Calculated properties

YPd [#63] / PET-MAD-S 1.6 (machine-learned potential) (remark: without LO-TO splitting) / highest zone-center phonon frequency 167 cm⁻¹
Cd2SnPbPSb3 [#1] / LAK / density of states within about 0.4 eV of the Fermi level 0.090 states/eV per atom
orthorhombic FeS2, at 4 GPa / r2SCAN meta-GGA (remark: without LO-TO splitting) / highest zone-center phonon frequency 474 cm⁻¹ [measured: FeS2 (Pnnm) at ambient pressure: highest zone-centre phonon 455 cm⁻¹ (Raman scattering)]
Na8SeS3 [Pm-3m] / LC-ωPBE / calculated band gap 8.19 eV
AuAg3 [#139] / r2SCAN+D3(BJ)-ATM / calculated band gap 0.00 eV
TiMoCAs [P63mc] / r2SCAN-L / volume 13.3 Å³ per atom
AlInO2 [#107] / DFT (PBEsol) (remark: without LO-TO splitting) / highest zone-center phonon frequency 619 cm⁻¹
Cu2RhAl3 [#65] / HSE06 hybrid DFT / formation energy -0.62 eV per atom
ZrPtS3Te [#156], -1% biaxial strain in the (0001) plane / r2SCAN+D3(BJ) / strain normal to the (0001) plane 0.810 %
Na2HgSiS4 [#121] / HISS / elastic constant C13 30.27 GPa / elastic constant C33 69.04 GPa / elastic constant C44 4.47 GPa / Poisson's ratio (Hill average) 0.388
In5PAs3Sb [#44] / GFN1-xTB (tight binding) (remark: without LO-TO splitting) / highest zone-center phonon frequency 324 cm⁻¹
RuAlCl6 [R-3m], -1% uniaxial strain along [0001] / HSE06 hybrid DFT (remark: not the ground state) / net magnetic moment 0.00 μB per atom
MnCdSe2 [#166] / WC / net magnetic moment 0.63 μB per atom
KAuSi2 [P4/mmm] / r2SCAN meta-GGA / mean electron effective mass 0.39 electron masses
Ti2CN [#58] / HSE06 hybrid DFT / volume 9.7 Å³ per atom
ScSbNi2O6 [#146], -1.5% biaxial strain in the (11-20) plane, other dimensions held / HSE06 hybrid DFT (remark: not the ground state) / mean distance to the nearest neighbour 1.985 Å / shortest distance from Ni to its first shell of neighbours 2.009 Å / longest distance from Ni to its first shell of neighbours 2.132 Å
In6PSb5 [#21] / r2SCAN meta-GGA / lowest optical phonon at the zone centre (negative if imaginary) 40.40 cm⁻¹
Ru2Rh2Co [#71] / r2SCAN meta-GGA / lattice constant a 2.662 Å / lattice constant b 3.712 Å / lattice constant c 13.27 Å / density 11.82 g/cm³ / mean distance to the nearest neighbour 2.555 Å
MnIrCoPb [#216], at 12 GPa / HSE06 hybrid DFT / calculated band gap 0.00 eV
TiNbSi [P4/nmm] / optB88-vdW / formation energy -0.51 eV per atom
Ni3AuSn2 [#164] / PET-OMat-S (machine-learned potential) / shear modulus (Hill average) 33.39 GPa / Young's modulus (Hill average) 92.38 GPa / elastic constant C11 199.9 GPa / elastic constant C12 122.3 GPa / elastic constant C13 90.62 GPa / elastic constant C33 187.1 GPa
PtPdAgGa [#99], on the lattice of PtPdAgAl / DFT (PBEsol) / resistivity from phonons at 300 K (in the basal plane) 4.782 μΩ cm / resistivity from phonons at 300 K (along c) 3.558 μΩ cm / electron-phonon coupling constant λ 0.172 / electrons' mean free path at 300 K 29.24 nm
In2BiSbS2 [#8] / r2SCAN+D3(BJ) / volume 29.8 Å³ per atom
Na3Li3TePo2 [Imm2], +2.25% uniaxial strain along [001], other dimensions held / mTASK / calculated smallest direct gap 4.635 eV